DFT results

CdHg3S4 (P-43m), -3% biaxial strain in the (110) plane / MACE-MPA-0+D3(BJ) (machine-learned potential) / strain energy per atom: 10.66 meV/atom / average in-plane stress (tensile positive): -2.144 GPa
WCo2Ni (P4/mmm), +1.2% uniaxial strain parallel to [001] / BEEF-vdW (remark: doubtful: the average over energy may be far from the value at the Fermi level itself, and can even change the other way) / DOS within ~0.2 eV of EF: 0.599 states/eV per atom
AgCuBi (I4/mmm), +2.4% uniaxial strain parallel to [100] / LDA / DOS within ~0.2 eV of EF: 0.439 states/eV per atom / strain energy per atom: 2.417 meV/atom / applied uniaxial stress (σ > 0 for tension): 1.797 GPa
ordered In0.6Al0.4P (R3m), (11-20) plane strained biaxially by -2% / PET-OMat-S (machine-learned potential) / volume: 23.5 Å^3/atom
Sr2Ti2Sb2OF2 (I4/mmm), (001) plane strained biaxially by +1.5% / PBEsol (remark: without LO-TO splitting) / highest phonon wavenumber at q = 0 (without LO–TO splitting): 442 cm-1
AlB4P5 (R3m) / MS-B86bl (remark: doubtful: it includes the strain energy of another functional's geometry) / formation enthalpy: -0.33 eV/atom
InGa3PSb3 (P3m1) / SevenNet-0 (machine-learned potential) / volume: 29.1 Å^3/atom
SrLa2SnO6 (R3) / MACE-MPA-0 (machine-learned potential) / G_Hill: 43.04 GPa / modulus of elasticity (Hill average): 113.0 GPa / single-crystal elastic constant C11: 189.2 GPa / single-crystal elastic constant C12: 99.06 GPa / single-crystal elastic constant C13: 62.98 GPa / single-crystal elastic constant C33: 118.7 GPa
K2NaTa3O9 (P-3m1), -0.8% biaxial strain in the (0001) plane / HSE06 / computed minimum direct band gap: 3.825 eV / strain energy per atom: 2.035 meV/atom / average in-plane stress (tensile positive): -3.056 GPa
tetragonal bismuth(III) oxybromide (P4/nmm) / G0W0+BSE / reflectivity R(λ = 589 nm): 20.57 % / 589 nm refractive index: 2.660; vs expt.: BiOBr (layered BiOBr, P4/nmm): refractive index = 2.2 (nanostructure, at 1550 nm, in the basal plane, spectral ellipsometry)
monoclinic Nb6C5 / PBEsol / volume: 12.0 Å^3/atom; vs expt.: volume = 12.00 Å³/atom (diffraction)
Rb4KNaLi2Te4 (I-42m) / HSE06 / conduction-band effective mass: 0.25 m0
scandium sesquitelluride (Fddd), (100) plane strained biaxially by +0.5% / MACE-MPA-0 (machine-learned potential) / volume: 31.0 Å^3/atom; vs expt.: unstrained Sc2Te3 (Fddd): volume = 29.41 Å³/atom (298 K, diffraction)
ZrMoWO8 (Cm), +1.5% uniaxial strain parallel to [010] / PBEsol / strain energy per atom: 1.149 meV/atom / applied uniaxial stress (σ > 0 for tension): 1.394 GPa
Cd3PtGa3Ge2 (P-62m), at 9 GPa / r²SCAN (remark: doubtful) / DOS within ~0.2 eV of EF: 0.329 states/eV per atom
Li6AsP (P-6m2) / WC / computed E_gap: 0.63 eV
SrCd2As2 (P-3m1), +0.8% uniaxial strain parallel to [0001] / LDA / lowest optical phonon frequency at Γ (imaginary shown as negative): 62.14 cm-1
V2Ru4ZnSi (P4/nmm), (100) plane strained biaxially by +4.5% / PBEsol / DOS within ~0.4 eV of EF: 0.415 states/eV per atom / strain energy per atom: 60.01 meV/atom / average in-plane stress (tensile positive): 15.32 GPa
NiAlCl6 (C2/m) / HSEsol / total magnetic moment per atom: 0.12 μB/atom
Pb2Sn2S3Te (Cm) / r2SCAN0 (remark: doubtful) / absorption edge at α = 10 μm⁻¹: 1.157 eV / reflectivity R(λ = 589 nm): 49.98 % / 589 nm refractive index: 5.450 / extinction coefficient at 589 nm: 1.407 / 193 nm refractive index: 0.945 / extinction coefficient at 193 nm: 2.230
AgCu2PS4 (I-42m) / PBEsol / conduction-band effective mass: 0.20 m0
Ca3Cu4In2 (C2/m) / PET-OMAD-S (machine-learned potential) / lowest optical phonon frequency at Γ (imaginary shown as negative): 60.77 cm-1
Sn2SiPTe2 (P-4m2) / r2SCAN+rVV10 / formation enthalpy: 0.17 eV/atom
Y2Pt6B (Fm-3m) / PET-MAD-S 1.6 (machine-learned potential) (remark: doubtful: the cell is unstable against strain in DFT) / incompressibility: 166 GPa